Simulation summary

formula, symmetry, system, functional, computed E_gap [eV], measured
W3TaC2N2, Cm, -1.6% uniaxial strain along [001], PBEsol, 0.00, -
Sb2GaP2As, Immm, at 10 GPa, HSE06, 0.00, -
Sr2GeF8, C2/m, -, evGW0@r2SCAN, 10.37, -
Co3PtAl2, Cm, -, HISS, 0.00, -
PdCo2Pt5Ni2, P2/m, -1% uniaxial strain along [100], PBEsol, 0.00, -
Cd2MgSSe2, Imm2, -, SCAN+rVV10, 1.58, -
SnHgPb2TeSe3, Pm, at 6 GPa, HSE06, 0.00, -
Sn4Ni, P3121, on the lattice of IrSn4, optB88-vdW, 0.00, -
MnFeO3, P21/m, at 4 GPa, HSE06, 0.54, -
RuCuAl4, C2/m, +3% uniaxial strain along [100], MS-B86bl, 0.00, -
Hf3S5Se, R3, -, sX-LDA, 1.26, "Hf3S5Se (alloy, P-3m1): band gap = 1.73 eV (300 K, optical absorption edge)"
CuAuLa2, Pmc21, -, HSEsol, 0.00, -